r2SCAN+U gives La2MnVO6 (#14) a mean atomic volume of 12 Å3/atom.
In experiments on SrI2 (Pbca), the volume is 41.18 Å³/atom (diffraction). DFT (r2SCAN) gives SrI2 (#61) a mean atomic volume of 43 Å3/atom.
DFT-PBE gives Ti2MoAl (P4/mmm) a mean atomic volume of 16 Å3/atom.
DFT (r2SCAN) gives Na2Au8Zn9 (#166) a mean atomic volume of 17 Å3/atom.
r2SCAN+U predicts that Ba2TiReO6 (#11) has a mean atomic volume of 15 Å3/atom.
DFT (r2SCAN) gives LaOs3BeB (#194) a mean atomic volume of 14 Å3/atom.
DFT (r2SCAN) predicts that SrCu2O3 (#65) has a mean atomic volume of 13 Å3/atom.
DFT (r2SCAN) gives LaMnSiN3 (Cm) a mean atomic volume of 13 Å3/atom.
DFT (r2SCAN) predicts that CaPb2TeO6 (#14) has a mean atomic volume of 14 Å3/atom.
r2SCAN+U gives PbCr2O4 (Fd-3m) a mean atomic volume of 13 Å3/atom.
DFT-PBE gives ZrGa3Al (P4/mmm) a mean atomic volume of 18 Å3/atom.
r2SCAN+rVV10 predicts that Rb2ZnGeSe4 (#121) has a mean atomic volume of 28 Å3/atom.
r2SCAN+U predicts that Cd2VO3(PO4) (#11) has a mean atomic volume of 13 Å3/atom.
r2SCAN+U predicts that Fe2Mo3O12 (#6) has a mean atomic volume of 20 Å3/atom.
DFT (r2SCAN) gives TiAu4ZnGa2 (#123) a mean atomic volume of 16 Å3/atom.
r2SCAN+rVV10 gives GaTcI3Cl4 (#11) a mean atomic volume of 30 Å3/atom.
DFT-PBE predicts that DyIr2B (#180) has a mean atomic volume of 16 Å3/atom.
DFT (r2SCAN) gives AgAu2In2 (#164) a mean atomic volume of 21 Å3/atom.
DFT (r2SCAN) gives Zn3FeSe4 (P-4m2) a mean atomic volume of 23 Å3/atom.
DFT (r2SCAN) gives MgBe3SiC3 (#11) a mean atomic volume of 8 Å3/atom.
r2SCAN+D4 predicts that HSBr (#4) has a mean atomic volume of 21 Å3/atom.
In experiments on Sr2CoWO6 (P21/c), the volume is 12.39 Å³/atom (diffraction). r2SCAN+U gives Sr2CoWO6 (#12) a mean atomic volume of 12 Å3/atom.
In the lab, PbF4 (I4/mmm) shows a volume of 14.48 Å³/atom (diffraction). DFT (r2SCAN) gives PbF4 (#180) a mean atomic volume of 13 Å3/atom.
r2SCAN+rVV10 gives MgBe2P2 (P-3m1) a mean atomic volume of 14 Å3/atom.